{"formula": "barium titanate (BaTiO3)", "sg": "P6_3mc", "xc": "DFT (r2SCAN)", "volume [Å³/atom]": 13.3, "experiment": "BaTiO3 (R3m): volume 12.83 Å³/atom (diffraction)"}
{"formula": "Hf2BCl2", "sg": "P-3m1", "xc": "HSE06+D3", "volume [Å³/atom]": 18.0}
{"formula": "(NH4)2(Br2)Br2", "sg": "I4/mmm", "xc": "r2SCAN+rVV10", "volume [Å³/atom]": 16.6}
{"formula": "NiPdPt", "sg": "P6_3mc", "xc": "DFT-PBE", "volume [Å³/atom]": 14.2}
{"formula": "CaCoRu2Si2", "sg": "Cmmm", "xc": "DFT (r2SCAN)", "volume [Å³/atom]": 15.3}
{"formula": "CsCuZn2Se3", "sg": "P4_2/mmc", "xc": "r2SCAN+rVV10", "volume [Å³/atom]": 24.3}
{"formula": "La3Gd5Mg4Ni6", "sg": "Cm", "xc": "DFT (r2SCAN)", "volume [Å³/atom]": 23.5}
{"formula": "CrNiSi", "sg": "Cmcm", "xc": "DFT (r2SCAN)", "volume [Å³/atom]": 11.9}
{"formula": "Li2FeSiO4", "sg": "P-42c", "xc": "r2SCAN+U", "volume [Å³/atom]": 10.1, "experiment": "Li2FeSiO4 (Pmn21): volume 10.44 Å³/atom (diffraction)"}
{"formula": "Si2I5", "sg": "P-1", "xc": "r2SCAN+D4", "volume [Å³/atom]": 41.1}
{"formula": "LiPbInO4", "sg": "Imma", "xc": "DFT (r2SCAN)", "volume [Å³/atom]": 13.6}
{"formula": "Na3MnS4", "sg": "P-42_1c", "xc": "DFT (r2SCAN)", "volume [Å³/atom]": 21.4}